Computed values

PBEsol run on Co2Sc3Ge3 (space group Cmcm, #63), biaxially strained by +2% in the (001) plane finished: volume per atom = 16.3 Å3/atom; vs observed: unstrained Co2Sc3Ge3 (Cmcm): volume = 16.76 Å³/atom (diffraction)
rev-vdW-DF2 run on PbCsFBr2 (space group P4/mmm, #123) finished: volume per atom = 35.9 Å3/atom
PBE run on cubic BaTiO3 (space group Pm-3m) finished: volume per atom = 13.0 Å3/atom; vs observed: volume = 13.61 Å³/atom (diffraction)
PBE+D3(BJ) run on CuSnO2 (space group P4mm, #99) finished: volume per atom = 15.1 Å3/atom
PET-OMat-S (machine-learned potential) run on Ti2WHfO8 (space group C222, #21), biaxially strained by +2% in the (001) plane finished: volume per atom = 13.1 Å3/atom
SevenNet-0+D3(BJ) (machine-learned potential) run on AlInCu2O4 (space group C2/m, #12), uniaxial strain ∥ [100]: -1% finished: volume per atom = 11.9 Å3/atom
PBE run on Zr3HfO8 (space group P-4m2, #115), biaxially strained by +0.75% in the (001) plane finished: volume per atom = 11.6 Å3/atom
PBE run on HfSnSiO6 (space group P2, #3), biaxially strained by +1% in the (001) plane finished: volume per atom = 20.6 Å3/atom
PBEsol run on CdSnP2 (space group P3m1), +1.5% uniaxial strain along [11-20] finished: volume per atom = 25.4 Å3/atom
PET-OMAD-S (machine-learned potential) run on SiTa (space group I-4m2, #119) finished: volume per atom = 16.4 Å3/atom
PBEsol run on Al3InO6 (space group Cm, #8), biaxially strained by +0.8% in the (001) plane finished: volume per atom = 10.1 Å3/atom
LDA run on Al2Co (space group P-3m1, #164), collinear AFM, moments changing sign from one (0001) plane to the next finished: volume per atom = 13.0 Å3/atom